Simulation summary

In the lab, MgO4V2 (I41/amd) shows an ordered moment of 0.7 μB (for V, neutron diffraction). At the DFT-r2SCAN level, MgO4V2 (space group No. 141) (remark: doubtful: the run may have ended in a false, metastable or unconverged electronic or spin state) shows a near-Fermi-level density of states (DOS, window half-width ≈ 0.4 eV) of 0.452 states/eV per atom and a largest on-site spin moment of 1.559 μB. According to DFT-r2SCAN, substitutional Y on the Mo site (6-fold site) in B2Mo3 (space group No. 127) (1 out of 18) has a near-Fermi-level density of states (DOS, window half-width ≈ 0.4 eV) of 0.465 states/eV per atom. At the DFT-PBEsol level, a neutral Si-on-Rh antisite in La2RhSi3 (space group No. 191) (24-atom simulation cell) shows a near-Fermi-level density of states (DOS, window half-width ≈ 0.4 eV) of 0.447 states/eV per atom. At the DFT-PBEsol level, Ag5Sc (space group No. 123) shows a near-Fermi-level density of states (DOS, window half-width ≈ 0.4 eV) of 0.442 states/eV per atom. According to optB88-vdW, substitutional Pd on the Mo site in A15 Mo3Pt (space group No. 223) (with 8.33% palladium) (remark: doubtful) has a near-Fermi-level density of states (DOS, window half-width ≈ 0.4 eV) of 0.898 states/eV per atom. At the HSEsol level, substitutional Mn on the Al site in AlCTa2 MAX phase (space group No. 194) (with 12.5% manganese) shows a near-Fermi-level density of states (DOS, window half-width ≈ 0.4 eV) of 0.270 states/eV per atom, a spin polarization near EF of -0.79 %, a net spin magnetization integrated over the cell of 4.389 μB and a largest on-site spin moment of 4.315 μB. According to DFT-PBEsol, substitutional Bi on the Sn site in Mn3Sn (space group No. 194) (1 out of 6) has a near-Fermi-level density of states (DOS, window half-width ≈ 0.4 eV) of 1.158 states/eV per atom, a spin polarization near EF of 31.45 %, a net spin magnetization integrated over the cell of 29.69 μB and a largest on-site spin moment of 1.692 μB. At the HSEsol+SOC level, a neutral In-on-Al antisite (next to 11 Al and 1 In) in Al8In (space group No. 139) (27-atom simulation cell) (remark: doubtful) shows a near-Fermi-level density of states (DOS, window half-width ≈ 0.4 eV) of 0.390 states/eV per atom. At the DFT-PBEsol level, substitutional Ba on the Ca site in AgCa2Ga6Sn (space group No. 21) (1 out of 6) shows a near-Fermi-level density of states (DOS, window half-width ≈ 0.4 eV) of 0.262 states/eV per atom. According to r2SCAN+SOC, a neutral Cu vacancy (site 2 of 2) in YCuAl2 (space group C2/m) (36-atom cell) has a near-Fermi-level density of states (DOS, window half-width ≈ 0.4 eV) of 0.512 states/eV per atom. At the DFT-PBEsol level, AlSnTi6 (space group No. 164) shows a near-Fermi-level density of states (DOS, window half-width ≈ 0.4 eV) of 1.094 states/eV per atom. According to r2SCAN+D3(BJ)-ATM, Nb8TaTi2 (space group No. 12) has a near-Fermi-level density of states (DOS, window half-width ≈ 0.4 eV) of 1.408 states/eV per atom.